Calculated properties

* Au2Bi2K3Na (Pm, #6): LDA theoretical maximum gap around the Fermi energy 0.571 eV, theoretical E_gap (HOMO-LUMO) 0.571 eV
* HgMnF6 (R-3), neutral H interstitial, 32-atom cell: LDA theoretical maximum gap around the Fermi energy 1.024 eV, theoretical E_gap (HOMO-LUMO) 0.334 eV
* Mo2S2SeTe, Sb_{S} (site 1 of 2) in a sheet, on 1 of 12 sublattice sites: HSE06 theoretical maximum gap around the Fermi energy 1.472 eV, theoretical E_gap (HOMO-LUMO) 0.000 eV
* La2NiTiO6 (R-3): N12-SX (remark: not the ground state) theoretical maximum gap around the Fermi energy 3.825 eV, theoretical E_gap (HOMO-LUMO) 3.825 eV, largest on-site spin moment 1.678 μ_B; vs experiment: La2NiTiO6 (P21/c): ordered moment 2.05 μB (for Ni, 1.5 K, neutron powder diffraction)
* Ba5Cr5O14 (P-3m1, #164), W_{Cr} (site 3 of 3), on 1 of 5 sublattice sites: HSE12 (remark: not the ground state) theoretical maximum gap around the Fermi energy 2.702 eV, theoretical E_gap (HOMO-LUMO) 2.702 eV, total magnetization of the cell 10 μ_B, largest on-site spin moment 2.870 μ_B
* AsRuSe (P2_1/c, #14), Cl_{Se}, on 1 of 12 sublattice sites: PBEsol (remark: doubtful) theoretical maximum gap around the Fermi energy 0.260 eV
* SiGe (Pmma), Sn substituting for Si (site 3 of 3), 1 in 24: r2SCANh theoretical maximum gap around the Fermi energy 1.011 eV, theoretical E_gap (HOMO-LUMO) 1.011 eV; vs experiment: Si0.5Ge0.5 (alloy, amorphous): optical gap 1.43 eV (film, hydrogenated a-Si,Ge:H, about 50 at.% Ge, magnetron sputtered, Tauc plot)
* As3Ga3In2P2 (Cm, #8), Zn_{In} (next to 3 As and 1 P), on 1 of 6 sublattice sites: HSE06 theoretical maximum gap around the Fermi energy 0.892 eV, theoretical E_gap (HOMO-LUMO) 0.000 eV
* Ba2O6TiZr (P4mm, #99): DD-PBE0 theoretical maximum gap around the Fermi energy 4.286 eV, theoretical E_gap (HOMO-LUMO) 4.286 eV; vs experiment: Ba2O6TiZr (alloy, Pm-3m): band gap 3.3 eV (diffuse reflectance)
* AlBN2 (Imm2, #44), In_{B} (site 3 of 3), In doping level: 12.5%: r2SCAN+D3(BJ) theoretical maximum gap around the Fermi energy 2.788 eV, theoretical E_gap (HOMO-LUMO) 2.788 eV
* Hg2MgTe5Zn2 (Cm, #8): TASK theoretical maximum gap around the Fermi energy 1.103 eV, theoretical E_gap (HOMO-LUMO) 1.103 eV
* Bi2Se2Te, S_{Se} (3-fold site) in a sheet, S doping level: 12.5%: BLYP theoretical maximum gap around the Fermi energy 1.040 eV, theoretical E_gap (HOMO-LUMO) 1.040 eV
* Hf3O8V (C2/m, #12): r2SCAN+rVV10 theoretical maximum gap around the Fermi energy 0.786 eV, theoretical E_gap (HOMO-LUMO) 0.544 eV
* Al3O7P (R3m, #160), V_{O}⁰ (4-fold site), 33-site supercell: HSE06 theoretical maximum gap around the Fermi energy 5.736 eV, theoretical E_gap (HOMO-LUMO) 5.736 eV
* ordered Sc0.75Ga0.25N (C2/m, #12), Ge_{Ga}, on 1 of 4 sublattice sites: HSE06 theoretical maximum gap around the Fermi energy 1.578 eV, theoretical E_gap (HOMO-LUMO) 0.000 eV
* huntite (C4CaMg3O12), Se_{O} (site 2 of 3), on 1 of 24 sublattice sites: RS-DDH theoretical maximum gap around the Fermi energy 6.354 eV, theoretical E_gap (HOMO-LUMO) 6.354 eV
* MgCdSSe (P3m1): HSE06 theoretical maximum gap around the Fermi energy 2.224 eV, theoretical E_gap (HOMO-LUMO) 2.224 eV
* Mg2C3 (Pnnm), Au substituting for Mg, 1 in 12: DD-RSH-CAM (remark: doubtful: the run may have ended in a false, metastable or unconverged electronic or spin state) theoretical maximum gap around the Fermi energy 1.587 eV, theoretical E_gap (HOMO-LUMO) 0.000 eV, total magnetization of the cell 0.250 μ_B, largest on-site spin moment 0.039 μ_B
* CdZn3S2Se2 (P-4m2): r2SCAN+D3(BJ) theoretical maximum gap around the Fermi energy 1.859 eV, theoretical E_gap (HOMO-LUMO) 1.859 eV
* eldfellite (FeNaO8S2), Mn_{Fe}, on 1 of 4 sublattice sites: HSE06 (remark: not the ground state) theoretical maximum gap around the Fermi energy 2.734 eV, theoretical E_gap (HOMO-LUMO) 2.734 eV, total magnetization of the cell 19 μ_B, largest on-site spin moment 4.218 μ_B
* Cd2OS (Cm, #8): RS-DDH theoretical maximum gap around the Fermi energy 1.286 eV, theoretical E_gap (HOMO-LUMO) 1.286 eV
* Ge7Si4Sn3 (R3, #146): HSEsol theoretical maximum gap around the Fermi energy 1.008 eV, theoretical E_gap (HOMO-LUMO) 1.008 eV
* Ba4O13SSi4Zn2 (P1, #1): DD-r2SCANH theoretical maximum gap around the Fermi energy 6.777 eV, theoretical E_gap (HOMO-LUMO) 6.777 eV
* InMgRhZr (F-43m, #216), V_{Zr}⁰, 32-site supercell: AM05 theoretical maximum gap around the Fermi energy 0.280 eV, theoretical E_gap (HOMO-LUMO) 0.000 eV